Simulation summary

Compound & Symmetry & Case & experiment & Theory & Result \\
\hline
monoclinic HoCoB5O10 & P2_1/c & - & volume 8.87 Å³/atom (diffraction) & r²SCAN+U & volume 9 Å³ per atom \\
hexagonal FeCoSi & P-62m & - & - & r²SCAN & density 6.96 g/cm³; energy above competing phases 109 meV/atom; cohesive energy 4.97 eV/atom; states at Fermi level 0.35 per eV per atom \\
tetragonal Nb4Fe4Ge3Si4 & I4/mmm & - & - & r²SCAN & volume 14 Å³ per atom \\
BiPaO4 & I41/amd & (112) surface & - & r²SCAN & surface energy 0.6 J/m² \\
RbK3Na2Al2H12 & P-4m2 & - & - & r²SCAN & energy to give off H2 1.11 eV per molecule; mass that the first step gives off as H2 3.20 % \\
NiTeSe5 & P21/m & - & - & r²SCAN+rVV10 & net magnetic moment 0.0 μB per atom \\
CaAg4O3 & P-1 & - & - & r²SCAN & formation energy -0.9 eV per atom \\
rhombohedral MgBeWMoN4 & R3m & - & - & HSE & calculated least direct gap 1.16 eV \\
triclinic AlCO4 & P-1 & - & - & r²SCAN+rVV10 & formation energy -2.0 eV per atom \\
monoclinic LaScC2 & C2/m & - & - & r²SCAN+rVV10 & formation energy -0.3 eV per atom \\
RbK2LiGe2Si2 & Pmmn & - & - & r²SCAN & calculated band gap 1.7 eV \\
rhombohedral Nb3O (10-11) surface & R-3c & - & - & r²SCAN & work function 3.6 eV \\
SO & P-1 & - & - & r²SCAN+rVV10 & net magnetic moment 0.0 μB per atom \\
cubic Co7PtB & F-43m & - & - & r²SCAN & shear modulus 89 GPa; Young's modulus 235 GPa \\
cubic Hf3Ti4Fe16Sb & P-43m & - & - & r²SCAN & shear modulus 89 GPa; Young's modulus 223 GPa \\
Y3B & Cmcm & - & - & r²SCAN & density 4.51 g/cm³; energy above competing phases 96 meV/atom; cohesive energy 4.78 eV/atom; states at Fermi level 0.98 per eV per atom \\
tetragonal Tc2ZnSi3 & P4/nmm & - & - & r²SCAN & density 7.24 g/cm³; energy above competing phases 63 meV/atom; cohesive energy 5.08 eV/atom; states at Fermi level 0.45 per eV per atom \\
orthorhombic RbPO3 (rubidium polyphosphate) & Cmcm & - & - & an optimally tuned hybrid with spin-orbit coupling & calculated band gap 7.8 eV \\
cubic Cr (elemental chromium) & Im-3m & spin polarisation off & Cr (Im-3m): volume 11.99 Å³/atom (diffraction) & r²SCAN+rVV10 & volume 11 Å³ per atom \\
VWN3 & Pmc21 & - & - & r²SCAN+rVV10 & calculated band gap 0.0 eV \\
monoclinic V2O & C2/m & - & - & r²SCAN & shear modulus 134 GPa; Young's modulus 318 GPa \\
orthorhombic ordered Sc0.4Ga0.6N & Pmn2_1 & - & - & r²SCAN & volume 11 Å³ per atom \\
monoclinic Y2MoN4 & P2_1 & - & - & r²SCAN & density 5.15 g/cm³; energy above competing phases 80 meV/atom; cohesive energy 5.99 eV/atom \\
orthorhombic NbV4Ga3 & Cmmm & - & - & r²SCAN & volume 15 Å³ per atom \\